TaFeAs in Pnma, #62, (001) slab, terminated by Fe over As by r²SCAN -> perpendicular relaxation of the outermost iron atoms away from the slab's central plane 0.01 angstrom
2H delafossite silver cobalt oxide, Cd<sub>Ag</sub> defect, in the growth that favours it most by r2SCAN with HSE06 band edges (remark: further charges may be stable) -> defect formation energy E^f for a mid-gap Fermi level 0.77 eV
KMgPO<sub>4</sub>·H<sub>2</sub>O in Pmn2<sub>1</sub>, #31, (100) slab, terminated by O over H by r²SCAN -> surface energy σ 0.65 J m-2
Zr<sub>2</sub>Au in I4/mmm, #139, (001) slab, terminated by Zr over Zr by r²SCAN -> work function 3.67 eV
Hf2MnFe3 in R-3m, (0001) surface, ending in half a plane of Hf over 3 Fe by r²SCAN -> work function 3.44 eV
SrFe3O(PO4)3 in P21/m by r2SCAN+U -> volume per atom 12.3 Å³ per atom [measured: volume 12.16 Å³/atom (diffraction)]
K2NiF4-type calcium orthogermanate, N<sub>O</sub> defect, site 4c at 0 0.5 0 by HSE06 -> E(0/-) - E<sub>VBM</sub> 1.94 eV, E<sub>CBM</sub> - E(0/-) 3.15 eV
Ag<sub>2</sub>BeSnSe<sub>4</sub> in I-4, #82 by r2SCAN+rVV10 with HSE06 band edges -> p-type pinning energy E<sub>pin</sub>(p) − E<sub>VBM</sub> 0.05 eV, n-type Fermi-level limit below the conduction band edge 0.39 eV